{"compound": "LaSnPb2", "space_group": "P4/mmm", "method": "DFT (PBE)", "DOS within ~0.2 eV of EF [states/eV per atom]": 0.676, "Hill shear modulus [GPa]": 21.61, "VRH-averaged elastic modulus E [GPa]": 56.60, "second-order elastic constant C11 [GPa]": 70.11, "second-order elastic constant C12 [GPa]": 40.33, "second-order elastic constant C13 [GPa]": 39.56}
{"compound": "TaSi3C2Ge2", "space_group": "Pm", "method": "DFT (PBEsol)", "DOS within ~0.2 eV of EF [states/eV per atom]": 0.182}
{"compound": "Zr3Ga2", "space_group": "P4/mbm", "system": "-0.75% (001) biaxial strain", "method": "DFT (PBEsol)", "volume per atom [Å³/atom]": 19.2, "experiment": "unstrained Zr3Ga2 (P4/mbm): volume = 19.94 Å³/atom (diffraction)"}
{"compound": "CdHgTe2", "space_group": "P3m1", "method": "PW91", "volume per atom [Å³/atom]": 35.6}
{"compound": "ScN", "space_group": "F-43m", "system": "on the lattice of GaN", "method": "DFT (r2SCAN)", "effective mass of electrons [m_0]": 0.82}
{"compound": "In5Sc3N8", "space_group": "P-42m", "method": "SevenNet-l3i5 (machine-learned potential)", "Hill shear modulus [GPa]": 43.65, "VRH-averaged elastic modulus E [GPa]": 117.4, "ΔE vs. Cmm2 order [meV per atom]": -4.811}
{"compound": "TaRuRhCo", "space_group": "Pmmm", "system": "[010] axis strained uniaxially by +1.5%", "method": "DFT (PBEsol)", "volume per atom [Å³/atom]": 13.5}
{"compound": "Ga2NP", "space_group": "P-3m1", "system": "at 4.5 GPa", "method": "rVV10", "calculated Eg [eV]": 0.00}